{"formula": "MgZn3O4", "sg": "P3m1, #156", "case": "neutral missing Zn atom (v_Zn) (site 4 of 6), 48-atom cell", "experiment": "MgZn3O4 (alloy, P63mc): band gap = 3.83 eV (film, optical absorption)", "xc": "r2SCAN", "remark": "doubtful: the moment doesn't fit the electron count, so bands are partly filled on this k-mesh", "computed largest spacing between adjacent energy levels near the Fermi level [eV]": 1.378, "computed energy gap between occupied and unoccupied states [eV]": 0.000}